First-principles data

CsCl-type AuZn (at 5 gigapascals) was studied in r2SCAN, where its calculated band gap equals 0.00 eV. When AuZn (CsCl type, Pm-3m) at ambient pressure is measured, the band gap is 0 eV (a metal, no gap). antifluorite Na2O (uniaxially strained by -1% along [001]) was studied in LAK, where its calculated band gap equals 2.75 eV. 2H-ZnS (+3% biaxial (0001) strain at constant perpendicular cell length) was studied in PBEsol, where its calculated band gap equals 1.92 eV. Measurements on unstrained ZnS (2H, P63mc) find a band gap of 3.91 eV (2 K, gap at Gamma). Within GW (G0W0@PBE), rock-salt MgO is found to have a calculated band gap of 7.22 eV. Experimentally, it has a band gap of 7.7 eV (rock salt). cubic BAs [F-43m] was studied in HSE06@PBE, where its calculated band gap equals 1.83 eV. In experiments on it, the band gap is 1.81 eV (cubic). Within PBE, antifluorite Li2Se [Fm-3m] is found to have a calculated band gap of 2.95 eV. the gallium aluminum nitride GaAl3N4 [P-4m2] was studied in PBE0@PBE, where its calculated band gap equals 5.18 eV. Experimentally, GaAl3N4 (alloy, P63mc) has a band gap of 5.2 eV (film, doped, 295 K, photoluminescence). Within PBEsol, ZnTeO4 [P2/c] is found to have a calculated band gap of 0.66 eV.